Computed values

simple cubic elemental antimony; DFT (PBEsol); mean atomic volume 29 Å^3/atom [experiment: volume 31.55 Å³/atom (diffraction)]
Pb2TiSnO6 (space group P4mm); DFT (LDA) (remark: doubtful: it relaxed to a cell whose proportions differ from the given one's by over 8%); mean atomic volume 13 Å^3/atom
rock-salt zirconium(III) nitride (space group Fm-3m); PET-OMat-S (machine-learned potential); mean atomic volume 12 Å^3/atom [experiment: volume 11.99 Å³/atom (diffraction)]
PbZrN2 (space group P3m1), at 6 GPa; PET-OMAD-S+D3(BJ) (machine-learned potential); mean atomic volume 17 Å^3/atom
Au (gold); PET-MAD-S 1.6 (machine-learned potential); mean atomic volume 18 Å^3/atom [experiment: volume 16.96 Å³/atom (diffraction)]
ScB4N5 (space group R3m); GFN1-xTB (tight binding); mean atomic volume 7 Å^3/atom
Sc2TaBiO8 (space group I-4); r²SCAN+rVV10; mean atomic volume 11 Å^3/atom
InGaN2 (space group P3m1), -2% biaxial strain in the (0001) plane; GFN1-xTB (tight binding); mean atomic volume 15 Å^3/atom
CoNiCu (space group I4mm); DFT (PBEsol); mean atomic volume 11 Å^3/atom
ScNbO4 (space group P-4m2), at 10 GPa; BLYP; mean atomic volume 11 Å^3/atom
Al4PN3 (space group Cm); DFT (PBEsol); mean atomic volume 13 Å^3/atom
Ni5Pd3 (space group I4/mmm); PET-OMat-S (machine-learned potential); mean atomic volume 13 Å^3/atom
Al4P3As (space group Pm), -0.75% biaxial strain in the (100) plane; PET-OMAD-S+D3(BJ) (machine-learned potential); mean atomic volume 20 Å^3/atom
Cr3C2 (space group Pnma); DFT (PBE); mean atomic volume 9 Å^3/atom [experiment: volume 8.98 Å³/atom (diffraction)]
Mg2LaCu9 (space group P63/mmc); DFT (LDA); mean atomic volume 14 Å^3/atom
K2Cr8O17 (space group C2/m); PBE+U; mean atomic volume 13 Å^3/atom
MnCr2O4 (space group I41/amd); PBE+U; mean atomic volume 11 Å^3/atom [experiment: MnCr2O4 (Fd-3m): volume 10.72 Å³/atom (diffraction)]
ZrWMo2Se2Te6 (space group Pm), at 4 GPa; r²SCAN+rVV10; mean atomic volume 24 Å^3/atom
AuAg7InSn (space group Pm), -0.8% uniaxial strain along [001]; SevenNet-0 (machine-learned potential); mean atomic volume 19 Å^3/atom
Pb6S3SeTe2 (space group P2/m), +1.5% biaxial strain in the (001) plane; PET-OMat-S (machine-learned potential); mean atomic volume 31 Å^3/atom
cubic rubidium magnesium trifluoride; DFT (r2SCAN); mean atomic volume 13 Å^3/atom
Sr4IrCrO8 (space group Cmmm); PBE+U; mean atomic volume 14 Å^3/atom
Hf3ZrN4 (space group C2/m), -3% uniaxial strain along [010]; PET-OMat-S (machine-learned potential); mean atomic volume 12 Å^3/atom
HfMn4Al8 (space group I4/mmm); MACE-MPA-0 (machine-learned potential); mean atomic volume 14 Å^3/atom